Formula, Symmetry, Case, Method, Remark, Result, lab value
Mo3TaSe8, "P-6m2, No. 187", -, vdW-DF-C09, -, density of states within about 0.4 eV of the Fermi level 0.209 states/eV per atom, -
Rh3ScY2 (100) surface, "Cmmm, No. 65", 9.4 Å thick film, HISS, doubtful: it includes the strain energy of another functional's geometry, surface energy 1.54 J/m2, -
RhRu2 (10-10) surface, "P-3m1, No. 164", 9.3 Å thick film, DFT (LDA), doubtful: it includes the strain energy of another functional's geometry, surface energy 3.46 J/m2, -
Nb3B4, Immm, -, DFT-HSE06, -, volume 10.3 Å³/atom, volume 10.97 Å³/atom (diffraction)